Simulation summary

| Compound | Symmetry | System | Theory | Remark | Theoretical E_gap [eV] | observed |
|---|---|---|---|---|---|---|
| Hf3V3C2N4 | P3m1 | on the lattice of Ti3V3C2N4 | N12 | - | 0.00 | - |
| Be2Cd2SSe3 | Cm, monoclinic | - | HSE06 | - | 2.45 | - |
| orthorhombic BMo | - | +3.6% biaxial strain in the (100) plane, other dimensions held | HSEsol | - | 0.00 | unstrained BMo (β, Cmcm): band gap 0 eV (metallic, no gap) |
| CuTaO3 | R-3 | - | WC | - | 1.61 | CuTaO3 (R-3c): band gap 2.23 eV (powder, diffuse reflectance) |
| Y4GaN5 | Immm | - | HSE06 | - | 1.65 | - |
| C15 Co2Ti | - | +2% biaxial strain in the (110) plane | HSE12 | - | 0.00 | - |
| FeZn2Zr3 | P4/mmm, tetragonal | - | HSE06 | - | 0.00 | - |
| Bi3SbS4Br4 | P1 | +2.4% biaxial strain in the (100) plane | rVV10 | - | 1.02 | - |
| Mg2P2Sr | I4/mmm, tetragonal | - | Hartree-Fock | - | 6.43 | - |
| BeCd4Te5 | R3m, rhombohedral | - | HISS+SOC | - | 1.75 | - |
| Ca5VO6 | C2/m | +2% uniaxial strain along [010] | PBEsol | not the ground state | 0.35 | - |
| LaScGa2 | P4/mmm | - | HSE06 | - | 0.00 | - |
| BCl2CsO3Zn2 | R32, rhombohedral | -0.5% biaxial strain in the (0001) plane | rSCAN | - | 4.30 | - |
| L12 Co3Ta | - | -0.75% biaxial strain in the (001) plane | PBEsol+DMFT | - | 0.00 | - |
| Al3Cu2NiY2Zr | Amm2, orthorhombic | - | PBEsol | - | 0.00 | - |
| HfTaW4 | Cmmm, orthorhombic | on the lattice of TiTaW4 | PBEsol | - | 0.00 | - |